fcc Pb
functional: PBEsol
density: 11.47 g/cm³
average distance from each atom to its closest neighbor: 3.487 angstrom
cell parameter a: 4.932 angstrom
mean bond length between the Pb site and its 12 nearest neighbours: 3.487 angstrom
measured: density = 11350 kg/m³ (293 K), a = 4.95 Å (polycrystal, 298 K, X-ray powder diffraction)

Si2GeSn (space group P-4m2, No. 115)
functional: B3PW91
calculated electronic band gap: 1.25 eV

rock salt PbSe, +2.4% axial strain in the [001] direction
functional: PBEsol
remark: doubtful: the gap is so narrow that the bands may be inverted
electron effective mass m*: 0.11 m0
measured: unstrained PbSe (NaCl-type, Fm-3m): electron mass = 0.048 m_e (density-of-states)

rock-salt CaS (space group Fm-3m)
functional: PBE
electron effective mass m*: 0.43 m0

Au3CsS2 (space group P-3m1, No. 164)
functional: WC
mean atomic volume: 28.7 A^3/atom
measured: volume = 28.11 Å³/atom (diffraction)

LaRbSe2 (space group R-3m, No. 166), at the lattice parameters of RbLaS2
functional: PBEsol
calculated electronic band gap: 1.92 eV

NbTa2TiN4 (space group I-4m2, No. 119), at the lattice parameters of TiTa2NbC4
functional: PBEsol
calculated electronic band gap: 0.00 eV

BN (space group Fmm2, No. 42), under biaxial strain of -0.5% in the (010) plane
functional: GFN1-xTB (tight binding)
mean atomic volume: 9.2 A^3/atom
measured: unstrained BN (F-43m): volume = 5.91 Å³/atom (diffraction)

SrCu2Si2 (space group I4/mmm)
functional: PBEsol
C33: 168.2 GPa
C44: 67.84 GPa
ν_VRH: 0.235
polycrystalline longitudinal sound velocity: 5.743 km/s
aggregate shear-wave velocity VS: 3.382 km/s
Debye temperature from elastic constants: 435.0 K

LaIn3 (space group Pm-3m), +4.5% uniaxial strain along [110], other dimensions held
functional: PBE+D3(BJ)
remark: doubtful
total energy per atom referenced to zero strain: 15.34 meV/atom

Mo3RuN4 (space group P-6m2, No. 187)
functional: PBEsol
electronic density of states near the Fermi level (within about 0.2 eV): 0.526 states/eV per atom

Ti (space group P6/mmm)
functional: MEAM (force field)
wavenumber of the lowest-lying optical phonon at the Brillouin zone centre (negative if imaginary): 75.31 cm-1